Formula; Symmetry; Case; Theory; V/N [Å³/atom]; experiment
NbCuO3; No. 12; -; DFT (PBEsol); 13.8; volume = 13.54 Å³/atom (diffraction)
AgKSe; No. 129; -; DFT (PBEsol); 25.1; volume = 25.84 Å³/atom (diffraction)
AlGa3N4; No. 215; uniaxial strain ε = +1.6% along [001]; DFT (PBEsol); 11.2; -
Al2InPdBa; No. 107; -; DFT (PBEsol); 23.2; -
Mo9TiTa2; No. 71; -; OFR2; 15.7; -
MoCdSr2O6; No. 87; -; hybrid DFT (HSE06); 13.5; -
Ag3Te2; No. 99; -; optB88-vdW; 26.0; -
HgAu2SiSSe3; No. 8; -; DFT (r2SCAN); 25.4; -
Sc6Al2CO; Fm-3m; -; hybrid DFT (HSE06); 17.4; -
Sr2Se3; No. 109; -; PET-OMat-S (machine-learned potential); 28.9; -
Sb4Se3; R-3m; +1% uniaxial strain along [1-100]; DFT-LDA; 26.7; -
InGaS2; P21/m; -; DFT (r2SCAN); 28.3; -
Y3MgC; No. 221; uniaxial strain ε = +3% along [110]; SevenNet-0 (machine-learned potential); 25.0; -
SnBaN2; No. 129; -; DFT (PBEsol); 17.6; -
BeH2 (beryllium hydride); No. 122; -; B1WC; 7.6; BeH2 (Ibam): volume = 8.09 Å³/atom (diffraction)
NaInGeO4; I-4; -; DFT (PBEsol); 16.2; -
B7N5P2; No. 119; external pressure of 10 GPa; PET-OMat-S+D3(BJ) (machine-learned potential); 7.0; -
OsGe; No. 198; -; DFT (PBEsol); 14.5; -
TaPtAl; F-43m; -1.2% uniaxial strain along [110]; DFT-LDA; 17.6; -
GaAlIn4N6; No. 6; uniaxial strain ε = +2% along [100]; DFT (PBEsol); 13.9; -
CdO (cadmium oxide); No. 156; -; hybrid DFT (HSE06); 16.3; CdO (Fm-3m): volume = 12.95 Å³/atom (diffraction)
Hf4Ge3C; No. 221; -; PET-OMAD-S (machine-learned potential); 17.6; -
Ag3Zr2; No. 139; -; DFT (r2SCAN); 19.4; -
InHf2Mg; No. 12; -; HISS; 21.4; -